Calculated properties

(11-20) trigonal MgCd3STe3 surface in #156, 8.9 Å thick layer by N12-SX => computed minimum direct band gap 2.605 eV
monoclinic Nb3B4 in #12, vanadium incorporated on the niobium sublattice (7-fold site), 1 of 15 replaced by r²SCAN => unit-cell parameter a 4.543 Å, lattice constant b 14.04 Å, unit-cell edge length c 3.134 Å, mean distance between the dopant and its 7 nearest neighbours 2.362 Å, change in cell volume per atom -1.165 %
LaZr2Ga2 in I4/mmm, (100) surface, 6.4 Å film by AM05 (remark: doubtful: it includes the strain energy of another functional's geometry) => surface energy 1.58 J/m^2
LaO2 in Immm, (010) surface, 13.2 Å film by HSE06 => average distance from each atom to its closest neighbor 2.037 Å, slab thickness between the outermost nuclei 12.61 Å, shortest interatomic distance 1.469 Å
tetragonal Zr2PdAl2 in #127 by PBEsol => frequency of the lowest Γ-point optical mode (negative values denote imaginary frequencies) 56.53 cm⁻¹
NpCl4 in I41/amd by SevenNet-0 (machine-learned potential) => volume per atom 26.7 Å³ per atom [experimental value: volume = 25.38 Å³/atom (diffraction)]
BaAgZn2 in R3m, (11-20) surface, 4.5 Å film by PBEsol => density of states within about 0.2 eV of the Fermi energy 0.941 states/eV per atom
tetragonal Fe3Co in #139, neutral cobalt-on-iron antisite defect (site 3 of 3), calculated in a cell of 32 atoms by PBEsol => average outward displacement of the defect's nearest neighbors 0.000 Å, max. displacement of host atoms 0.002 Å
trigonal SnPtSe4 in #164, tungsten incorporated on the tin sublattice, 1 of 4 replaced by r2SCAN+rVV10 => unit-cell parameter a 3.788 Å, unit-cell edge length c 11.14 Å, mean distance between the dopant and its 6 nearest neighbours 2.539 Å, change in cell volume per atom -3.487 %
tetragonal Ca2ZnNSb in #123, neutral nitrogen vacancy defect, calculated in a cell of 30 atoms by r²SCAN => density of states within about 0.4 eV of the Fermi energy 0.145 states/eV per atom
(110) orthorhombic SnHg3Se4 surface in #31, 11.4 Å thick layer by HSE06 => computed energy band gap 1.48 eV
monoclinic Ta5TiC5Si in #8 by r²SCAN => formation enthalpy -0.63 eV per atom
rhombohedral K2NaYI6 in #146, tellurium incorporated on the iodine sublattice (site 2 of 2), 1 of 18 replaced by r2SCAN+rVV10 => net spin magnetic moment per cell 1 μ_B, largest atomic spin magnetic moment 0.605 μ_B
monoclinic HfSSe in #8, two-dimensional (2D) nanosheet, layer count 2 by HSE06+D3 => cleaving energy 0.25 J/m^2
Sn2GeSe3 in P3m1 by HSE06 => computed occupied-unoccupied gap 0.166 eV
AuCu I by r²SCAN (remark: doubtful: the k-mesh, or the interpolation on it, may be too coarse) => unit-cell parameter a 2.876 Å, unit-cell edge length c 3.514 Å [experimental value: a = 2.8, c = 3.67 Å (diffraction)]
(110) tetragonal RhCo2Ni surface in #99, 5.4 Å thick layer by rMS-RPBEl => density of states within about 0.2 eV of the Fermi energy 1.031 states/eV per atom, spin polarization P close to the Fermi level -56.56 %, largest atomic spin magnetic moment 2.068 μ_B
monoclinic Cu2HgSnS2Se2 in #5, neutral mercury vacancy defect, vs. pure elements, 32 atoms/cell by MACE-MPA-0+D3(BJ) (machine-learned potential) => E_f 0.96 eV
(001) monoclinic YNiAu surface in #14, 13.7 Å thick layer by r²SCAN => density of states within about 0.2 eV of the Fermi energy 0.639 states/eV per atom
(110) orthorhombic HfTiTe4 surface in #74, 8.3 Å thick layer by WC => density of states within about 0.2 eV of the Fermi energy 0.177 states/eV per atom
(010) monoclinic PdCu4 surface in #12, 5.5 Å thick layer by PBEsol (remark: doubtful) => density of states within about 0.2 eV of the Fermi energy 0.415 states/eV per atom
Bi2In2Sb2Te9 in C2/m by r2SCAN+D3(BJ) => volume per atom 33.1 Å³ per atom
monoclinic La2Cu2Ga in #12, neutral lanthanum vacancy defect, vs. pure elements, 35 atoms/cell by r²SCAN => E_f 1.41 eV
tetragonal Ir3PtAl4 in #123, neutral aluminum vacancy defect (13-fold site), vs. pure elements, 32 atoms/cell by PBEsol => E_f 2.47 eV
Hf5Zr3In2Bi2 in Imm2 by SevenNet-0 (machine-learned potential) (remark: doubtful: it relaxed to a cell whose proportions differ from the given one's by over 8%) => formation enthalpy -0.16 eV per atom
(11-20) rhombohedral BeHgZn2S4 surface in #160, 9.4 Å thick layer by PBEsol => electron affinity 4.09 eV
Mn2Ag2AlS6, (010) film, about 10 Å thick (on the ordered crystal's own axes), with Te for the outermost S by PBEsol => density of states within about 0.2 eV of the Fermi energy 0.347 states/eV per atom, spin polarization P close to the Fermi level -1.03 %, largest atomic spin magnetic moment 2.377 μ_B
monoclinic La4B2N5 in #12, neutral native nitrogen interstitial, calculated in a cell of 33 atoms by PBEsol => density of states within about 0.4 eV of the Fermi energy 0.139 states/eV per atom
CaMg2Zn9 in C2/m, neutral Ca-on-Mg antisite, 36-atom cell by HSE06 => density of states within about 0.4 eV of the Fermi energy 0.253 states/eV per atom
(010) monoclinic MgCd2Zn2S5 surface in #8, 7.9 Å thick layer by r²SCAN => surface energy 0.51 J/m^2
Ba2Ca2Au4BiSb3 in Cm by r²SCAN => volume per atom 28.6 Å³ per atom
KAgSe in P4/nmm, Cd substituting for Ag, 1 in 8 by SOGGA => substitution energy 0.30 eV